Calculated properties

orthorhombic Ba2InSbSe5 in Cmc2_1, no. 36, +1.5% uniaxial deformation along [001]; TPSS; computed band gap: 0.9 eV [experimental value: unstrained Ba2InSbSe5 (Cmc21): band gap 1.92 eV (powder)]
trigonal In3N2Sb in P3m1, no. 156; DFT (PBEsol); formation energy: 0.1 eV/atom
cubic Cu2O3 (copper(III) oxide) in Pn-3m, no. 224; DFT (LDA); theoretical density: 6.047 g/cm3; mean NN distance: 1.984 Å; a: 4.581 Å; mean Cu-site bond distance (CN = 6): 1.984 Å
monoclinic Sr4AlSbO8 in C2/m, no. 12; DFT (r2SCAN); computed band gap: 3.5 eV